Computed values

La4Nb6O19 (I222) by r²SCAN => ΔH_f -3.22 eV atom⁻¹
HfAl2Si (I4/mmm) by r²SCAN => ΔH_f -0.40 eV atom⁻¹
Pt6Cu2Zn (P-31m) by r²SCAN => ΔH_f -0.23 eV atom⁻¹
tungsten(IV) oxide (WO2) (I4/m) by r²SCAN => ΔH_f -2.00 eV atom⁻¹ [experiment: WO2 (P21/c): formation enthalpy -570 kJ/mol (298 K)]
GaAl3Te5 (R32) by r²SCAN+rVV10 => ΔH_f -0.45 eV atom⁻¹
RbCu2I3 (Cmcm) by r²SCAN => ΔH_f -0.71 eV atom⁻¹
LiBi4S7 (Cm) by r²SCAN+rVV10 => ΔH_f -0.50 eV atom⁻¹
Bi2Mg4O9 (Pbcn) by r²SCAN => ΔH_f -2.02 eV atom⁻¹
Ca11CdO12 (P4/mmm) by r²SCAN => ΔH_f -3.06 eV atom⁻¹
IrSb2 (Pa-3) by r²SCAN+rVV10 => ΔH_f -0.28 eV atom⁻¹
Lu2UO6 (P-3m1) by r²SCAN => ΔH_f -3.66 eV atom⁻¹
lithium iron dioxide (LiFeO2) (Fd-3m) by r²SCANh => ΔH_f -1.98 eV atom⁻¹ [experiment: LiFeO2 (alloy, Fm-3m): formation enthalpy -750.7 kJ/mol (solution calorimetry)]
Ni2Rh3Cd2Zn3Al (I4mm) by r²SCAN => ΔH_f -0.42 eV atom⁻¹
MgNi (Cmcm) by r²SCAN => ΔH_f 0.07 eV atom⁻¹
ReIr4 (I4/m) by r²SCAN => ΔH_f -0.11 eV atom⁻¹
K24Mg3HgI32 (Pm-3m) by r²SCAN+rVV10 => ΔH_f -1.53 eV atom⁻¹